Calculated properties

With r²SCAN+rVV10, we obtain for V2Ru intermetallic (space group I4/mmm, No. 139) a volume of 13.1 Å³/atom.

With r²SCAN+U, we obtain for lead manganite (space group Pnma, No. 62) a volume of 11.6 Å³/atom.

Calculations on the cesium indium chloride Cs2InCl5 (space group Cmcm, No. 63) with r²SCAN+rVV10 yield a volume of 34.2 Å³/atom.

Calculations on ordered Cs0.5K0.5PdF3 (space group Fm-3m, No. 225) with HSE06 hybrid DFT yield a volume of 16.4 Å³/atom.

Calculations on the titanium nickel boride TiNiB2 (space group Pnma, No. 62) with GGA-PBE yield a volume of 9.3 Å³/atom.

With r²SCAN+rVV10, we obtain for the barium cadmium selenide BaCdSe2 (space group Pnma, No. 62) a volume of 29.6 Å³/atom.

With HSE06 hybrid DFT, we obtain for the cesium tantalum sulfide Cs3TaS4 (space group I-43m, No. 217) a volume of 38.4 Å³/atom. As measured, Cs3TaS4 (Pnma) has a volume of 35.46 Å³/atom (153 K, diffraction).

Calculations on the rubidium potassium barium arsenide Rb2K2BaAs2 (space group Pnma, No. 62) with r²SCAN+rVV10 yield a volume of 41.4 Å³/atom.

Calculations on zirconium molybdenum phosphate (space group C2/c, No. 15) with r²SCAN+U yield a volume of 16.6 Å³/atom.

Calculations on the sodium calcium antimonide NaCaSb (space group F-43m, No. 216) with r2SCAN meta-GGA yield a volume of 33.2 Å³/atom.

Calculations on CoSr2O3Cl (space group P21/m, No. 11) with r²SCAN+U yield a volume of 15.7 Å³/atom. As measured, CoSr2O3Cl (P4/nmm) has a volume of 15.57 Å³/atom (diffraction).

With HSE06+D3, we obtain for hafnium triselenide (space group P21/m, No. 11) a volume of 22.2 Å³/atom.

With r²SCAN+rVV10, we obtain for Co4Ta7B7Te2 (space group Cm, No. 8) a volume of 13.1 Å³/atom.

With r2SCAN meta-GGA, we obtain for the manganese iron nitride MnFe5N2 (space group C2, No. 5) a volume of 10.8 Å³/atom.

With r2SCAN meta-GGA, we obtain for AuCu3-type Pt3Pu a volume of 17.7 Å³/atom. Experiment gives it a volume of 17.32 Å³/atom (diffraction).

Calculations on the yttrium nickel silicide Y12Ni5Si2 (space group Imm2, No. 44) with r2SCAN meta-GGA yield a volume of 24.1 Å³/atom.